When orthorhombic Mn3VO8 [Cmc21] is calculated with r2SCAN+U, the largest spin moment within a sphere is 2.67 μB and the best other order less best altermagnet is -8.5 meV per magnetic atom.
We ran r2SCAN+rVV10 on triclinic Tl3RhF7 [P1] and found that its largest spin moment within a sphere is 0.50 μB.
When tetragonal Mo8Fe [I4/mmm] is calculated with r2SCAN meta-GGA, the largest spin moment within a sphere is 2.93 μB.
We ran r2SCAN meta-GGA on MgMnHfSe4 [Imma] and found that its largest spin moment within a sphere is 4.39 μB and its best other order less best altermagnet is -8.5 meV per magnetic atom.
When orthorhombic Ni5HfO4(BO3)2 [Pnma] is calculated with r2SCAN+U, the largest spin moment within a sphere is 1.70 μB, the mean spin splitting in the top 1 eV of filled states is 0.008 eV, the mean spin splitting in the bottom 1 eV of empty states is 0.002 eV and the best other order less best altermagnet is 1.1 meV per magnetic atom.
We ran r2SCAN meta-GGA on tetragonal KOsF8 [P4/nmm] and found that its largest spin moment within a sphere is 0.47 μB.
When tetragonal SrCe2S4 [I-42d] is calculated with r2SCAN meta-GGA, the largest spin moment within a sphere is 1.00 μB and the best other order less best altermagnet is -0.3 meV per magnetic atom.
When trigonal SrMn2Cl6 [P-31m] is calculated with r2SCAN+U+rVV10, the largest spin moment within a sphere is 4.50 μB.
We ran r2SCAN+U on LaV(PO4)2 [C2] and found that its largest spin moment within a sphere is 1.51 μB.
When rhombohedral Rb3NpSb3Se8 [R-3m] is calculated with r2SCAN+rVV10, the largest spin moment within a sphere is 3.07 μB.
We ran r2SCAN meta-GGA on tetragonal NiPdCu2 [P4/mmm] and found that its largest spin moment within a sphere is 0.52 μB.
We ran r2SCAN meta-GGA on orthorhombic Hf3Fe4Ge4 [Immm] and found that its largest spin moment within a sphere is 2.39 μB, its mean spin splitting in the top 1 eV of filled states is 0.072 eV, its mean spin splitting in the bottom 1 eV of empty states is 0.086 eV, its largest spin polarisation of a current is 25 % and its best other order less best altermagnet is 12 meV per magnetic atom.
When hexagonal VSe [P63/mmc] is calculated with r2SCAN meta-GGA, the largest spin moment within a sphere is 2.39 μB and the best other order less best altermagnet is -76 meV per magnetic atom.
We ran r2SCAN+rVV10 on monoclinic Fe(SCN)2 [C2/m] and found that its largest spin moment within a sphere is 3.22 μB. When it is measured, the ordered moment is 4.95 μB (for Fe, 10 K, neutron powder diffraction).
When Zr2Co2Ga [C2/c] is calculated with r2SCAN meta-GGA, the largest spin moment within a sphere is 0.95 μB, the mean spin splitting in the top 1 eV of filled states is 0.086 eV, the mean spin splitting in the bottom 1 eV of empty states is 0.068 eV, the largest spin polarisation of a current is 8 % and the best other order less best altermagnet is 7.7 meV per magnetic atom.
We ran r2SCAN meta-GGA on TaFeZn [R-3m] and found that its largest spin moment within a sphere is 2.28 μB and its best other order less best altermagnet is -252 meV per magnetic atom.
When monoclinic Sc5Mg [Cm] is calculated with r2SCAN meta-GGA, the largest spin moment within a sphere is 0.45 μB.
We ran r2SCAN meta-GGA on tetragonal La2Co2Ga [P4/mbm] and found that its largest spin moment within a sphere is 1.44 μB, its mean spin splitting in the top 1 eV of filled states is 0.065 eV, its mean spin splitting in the bottom 1 eV of empty states is 0.055 eV, its largest spin polarisation of a current is 8 % and its best other order less best altermagnet is 20 meV per magnetic atom.
When monoclinic Zr4FeNiAs2 [Pm] is calculated with r2SCAN meta-GGA, the largest spin moment within a sphere is 2.08 μB.
When orthorhombic UFe2Al10 [Cmcm] is calculated with r2SCAN meta-GGA, the largest spin moment within a sphere is 2.36 μB.
We ran r2SCAN meta-GGA on Cu5ZnO8 [F-43m] and found that its largest spin moment within a sphere is 0.96 μB.
When cubic Rb2PbMnCl6 [Fm-3m] is calculated with r2SCAN+U+rVV10, the largest spin moment within a sphere is 4.45 μB.
We ran r2SCAN+U on orthorhombic Ca2Fe2O7 [Imma] and found that its largest spin moment within a sphere is 2.84 μB, its mean spin splitting in the top 1 eV of filled states is 0.059 eV, its mean spin splitting in the bottom 1 eV of empty states is 0.14 eV, its largest spin polarisation of a current is 53 % and its best other order less best altermagnet is 0.7 meV per magnetic atom.
We ran r2SCAN+rVV10 on orthorhombic FeOTe [Pmma] and found that its largest spin moment within a sphere is 3.41 μB.
When monoclinic Cu2Cr3NbS8 [C2] is calculated with r2SCAN meta-GGA, the largest spin moment within a sphere is 2.73 μB.
We ran r2SCAN meta-GGA on tetragonal MnPt3Zn2 [P4/mmm] and found that its largest spin moment within a sphere is 4.04 μB.
We ran r2SCAN+U on trigonal SrFeIrO6 [P312] and found that its largest spin moment within a sphere is 3.41 μB.
When monoclinic CoTi(SO4)3 [Cc] is calculated with r2SCAN+U, the largest spin moment within a sphere is 2.65 μB, the mean spin splitting in the top 1 eV of filled states is 0.012 eV, the mean spin splitting in the bottom 1 eV of empty states is 0.001 eV and the best other order less best altermagnet is 0.4 meV per magnetic atom.
We ran r2SCAN+U on Ba2La2CoTe2O12 [R-3] and found that its largest spin moment within a sphere is 2.62 μB. Experiment gives it an ordered moment of 0.63 μB (for Co, 1.6 K, powder neutron diffraction).
We ran r2SCAN+U on tetragonal Ba2HfVO6 [I4/mmm] and found that its largest spin moment within a sphere is 0.79 μB.
We ran r2SCAN meta-GGA on orthorhombic Ce3RuSn6 [Cmcm] and found that its largest spin moment within a sphere is 1.02 μB.
We ran r2SCAN meta-GGA on monoclinic CrSbSe [P21/c] and found that its largest spin moment within a sphere is 3.05 μB and its best other order less best altermagnet is -62 meV per magnetic atom.